| formula | space group | system | method | remark | volume [Å3/atom] | experimental value |
|---|---|---|---|---|---|---|
| spinel CdCr2S4 | No. 227 | without spin polarization | DFT-LDA | - | 17.1 | CdCr2S4 (Fd-3m): volume = 19.05 Å³/atom (diffraction) |
| ordered Sn0.5Ge0.5S0.5Te0.5 | No. 160 | - | rev-vdW-DF2 | - | 26.3 | - |
| ScCu2AlO4 | P2/m | - | MACE-MPA-0 (machine-learned potential) | - | 11.7 | - |
| Ti3MoSi4 | Pm | - | PET-OMAD-S (machine-learned potential) | - | 14.3 | - |
| CuScSiO4 | No. 24 | at 3 GPa | PET-OMat-S (machine-learned potential) | - | 11.6 | - |
| ordered K0.5Li0.5TaO3 | No. 146 | - | GGA-PBEsol | - | 12.3 | - |
| BN | No. 216 | - | GGA-PBE | - | 5.9 | volume = 5.91 Å³/atom (diffraction) |
| SrCr2P2 | No. 66 | - | GGA-PBE | - | 18.2 | - |
| ordered Sn0.5Ge0.5O2 | No. 164 | - | DFT-LDA | - | 11.9 | - |
| Co3NiSi8 | R-3m | at 20 GPa | GFN1-xTB (tight binding) | - | 12.5 | - |
| rock-salt GaAs | - | - | CHGNet 0.3.0 (machine-learned potential) | - | 20.1 | GaAs (F-43m): volume = 22.59 Å³/atom (diffraction) |
| Mg2Pt2TlHgSi2 | P3m1 | +0.8% biaxial strain in the (0001) plane | SevenNet-l3i5 (machine-learned potential) | - | 20.5 | - |
| ordered Sn0.2Si0.8C | No. 160 | +0.8% [0001] uniaxial strain | MACE-MPA-0 (machine-learned potential) | - | 11.7 | - |
| KLaHf2O6 | No. 225 | at 3 GPa | r2SCAN+D3(BJ) | - | 13.6 | - |
| Cs2PtI6 | Fm-3m | - | GGA-PBEsol | - | 39.9 | volume = 38.59 Å³/atom (diffraction) |
| Mg6S4SeTe | No. 156 | - | r2SCAN meta-GGA | - | 24.9 | - |
| cubic SrTiO3 | No. 221 | - | GGA-PBEsol | - | 11.8 | volume = 11.91 Å³/atom (diffraction) |
| NiCrO4 | Cmcm | +0.5% uniaxial strain along [100] | GGA-PBEsol | - | 11.1 | unstrained NiCrO4 (Cmcm): volume = 11.57 Å³/atom (diffraction) |
| ordered Pd2Ge0.5Si0.5 | No. 12 | - | PET-OMat-S (machine-learned potential) | doubtful | 16.3 | - |
| ordered MgSn0.5Si0.5N2 | No. 82 | +3% (001) biaxial strain | GGA-PBEsol | - | 12.4 | - |
| Zr2Fe3Ge | No. 194 | +3% [0001] uniaxial strain | GGA-PBE | - | 15.1 | - |
| GeSn3O8 | Cmmm | - | rigid-ion Morse (force field) | - | 11.3 | - |
| ordered Sn0.5Ge1.5SiN4 | No. 6 | +1% (001) biaxial strain | PET-OMat-S (machine-learned potential) | - | 12.7 | - |
| Th3Cd5 | Cmcm | - | GGA-PBEsol | - | 25.9 | - |